When CrB-type CaSi is calculated with r²SCAN, the formation energy per atom is -0.61 eV/atom. Experimentally, it has a formation enthalpy of -99.21 kJ/mol (powder, 298 K, Knudsen effusion mass spectrometry and microbalance). When NaCl-type CaTe is calculated with r²SCAN+rVV10, the formation energy per atom is -1.93 eV/atom. Measurements on it find a formation enthalpy of -1.366 eV/atom (B1, 298.15 K). When Ba2BiIrO6 (R-3) is calculated with r²SCAN, the formation energy per atom is -1.90 eV/atom. We ran r²SCAN on GdZnGe (P63/mmc) and found that its formation energy per atom is -0.75 eV/atom. When Ti3Ni4As4 (Pm) is calculated with r²SCAN, the formation energy per atom is -0.76 eV/atom. We ran r²SCAN on MnCuGa (Imma) and found that its formation energy per atom is -0.16 eV/atom. When ZrFe3Co3Ga6 (P-1) is calculated with r²SCAN, the formation energy per atom is -0.28 eV/atom. When Ag2BeGeSe4 (I-4) is calculated with r²SCAN, the formation energy per atom is -0.41 eV/atom. We ran HSE on Cd2Sb2O7 (C2/m) and found that its formation energy per atom is -1.23 eV/atom. When BaSrO2 (Fd-3m) is calculated with r²SCAN, the formation energy per atom is -2.81 eV/atom. When half-Heusler ZrPtSn is calculated with r²SCAN, the formation energy per atom is -1.15 eV/atom. We ran r²SCAN on Hf3PbC2 (P63/mmc) and found that its formation energy per atom is -0.88 eV/atom.